Computed values

When ordered In$_{0.625}$Al$_{0.375}$As$_{0.25}$Sb$_{0.75}$ (Pm) is calculated with PET-OMat-S (machine-learned potential), the bulk modulus K is 43 GPa. We ran DFT-PBEsol on TiGaAl (I41md) and found that its lattice parameter a is 3.911 angstrom and its lattice parameter c is 24.13 angstrom. We ran PET-MAD-S 1.6 (machine-learned potential) on AsGa$_{3}$P$_{2}$ (Cmc2$_{1}$) and found that its E$_{f}$ is -0.5 eV per atom. When AgBi$_{2}$I$_{8}$Li (C2/m) is calculated with PET-MAD-S 1.6+D3(BJ) (machine-learned potential), the bulk modulus K is 15 GPa. We ran DFT-PBEsol on tetragonal perovskite strontium hafnium oxide (100) (11.6 Å film) and found that its E$_{vac}$ − E$_{VBM}$ is 6.0 eV. When NiSnTi$_{2}$ (100) (Ama2) (6.8 Å film) is calculated with DFT (r2SCAN), the surface energy γ is 1.3 J m⁻². We ran rigid-ion Morse (force field) on dimagnesium silicate (Fd$\bar{3}$m) and found that its mean atomic volume is 10 Å³ per atom. Experiment gives Mg2SiO4 (Fd-3m) a volume of 9.36 Å³/atom (diffraction). We ran HSE06@PBE on a neutral O interstitial in SnGe3Si8 (P1) (24-atom cell) and found that its theoretical largest gap near E$_{F}$ is 0.635 eV and its theoretical E$_{LUMO}$ − E$_{HOMO}$ is 0.635 eV. When a neutral Zr vacancy (site 1 of 4) in HfZr4C2N3 (Cm) (30-atom cell) is calculated with rev-vdW-DF2, the average DOS within approximately ±0.4 eV of the Fermi level is 0.215 states/eV per atom. When ClFLi$_{2}$ (110) (P4/mmm) (21.2 Å film) is calculated with DFT-PBEsol, the surface energy γ is -0.3 J m⁻². We ran hybrid DFT (HSE06) on Pb substituting for Al (next to 3 As and 1 P) in Al2PAs (R3m) (under -1% of biaxial strain in the (0001) plane ({111} on the underlying cubic axes), 1 in 14) and found that its theoretical largest gap near E$_{F}$ is 1.510 eV and its theoretical E$_{LUMO}$ − E$_{HOMO}$ is 0.000 eV. When the (11-20) surface of Ga3AsSb2 (P3m1) (8.6 Å film) is calculated with DFT-PBE, the E$_{vac}$ − E$_{VBM}$ is 4.7 eV.